According to MS2, AlO(OH) [Pmn21] has a mean atomic volume of 7 Å^3/atom. Experimentally, it has a volume of 7.05 Å³/atom (diffraction).

According to BEEF-vdW, BaSrTi2O6 (BST50) [Fm-3m] has a mean atomic volume of 13 Å^3/atom.

According to r2SCAN+D4, HgF (mercurous fluoride) [I4/mmm] has a mean atomic volume of 18 Å^3/atom. Measurements on it find a volume of 18.25 Å³/atom (diffraction).

According to PBE0, L12 LiAl3 has a mean atomic volume of 16 Å^3/atom.

According to vdW-DF-cx, L12 TaRh3 has a mean atomic volume of 14 Å^3/atom. Experimentally, it has a volume of 14.38 Å³/atom (diffraction).

At the r2SCAN meta-GGA level, Ni2Mo3O8 [P63mc] shows a mean atomic volume of 11 Å^3/atom.

According to r2SCAN0, CaTaO2N (calcium tantalum oxynitride) [Pmc21] has a mean atomic volume of 12 Å^3/atom.

According to r2SCAN+D3, CsGdCdSe3 [Cmcm] has a mean atomic volume of 32 Å^3/atom. When it is measured, the volume is 31.48 Å³/atom (153 K, diffraction).

At the rev-vdW-DF2 level, sodium β-alumina (NaAl11O17) shows a mean atomic volume of 11 Å^3/atom. Measurements on it find a volume of 10.53 Å³/atom (diffraction).

At the PET-OMATPES (a learned potential that was trained on r2SCAN), at its own relaxed structure and not DFT's level, antifluorite sodium oxide shows a mean atomic volume of 14 Å^3/atom. In the lab, it shows a volume of 14.25 Å³/atom (diffraction).

At the r2SCAN+D3 level, GdAg2 [I4/mmm] shows a mean atomic volume of 21 Å^3/atom. Experiment gives it a volume of 21.84 Å³/atom (diffraction).

At the RPBE level, BaSm2Ti4O12 [Pm] shows a mean atomic volume of 13 Å^3/atom.

At the PET-OMATPES (a learned potential that was trained on r2SCAN), at its own relaxed structure and not DFT's level, Li3Al2 [R-3m] shows a mean atomic volume of 16 Å^3/atom.

At the BLYP level, EuIn2As2 [P63/mmc] shows a mean atomic volume of 31 Å^3/atom. In experiments on it, the volume is 27.42 Å³/atom (90 K, diffraction).

According to optB86b-vdW, CsMnBr3 [P63/mmc] has a mean atomic volume of 31 Å^3/atom. In the lab, it shows a volume of 32.76 Å³/atom (diffraction).

At the GGA-PBEsol level, α-quartz germanium dioxide [P3121] shows a mean atomic volume of 14 Å^3/atom. As measured, it has a volume of 13.54 Å³/atom (298 K, diffraction).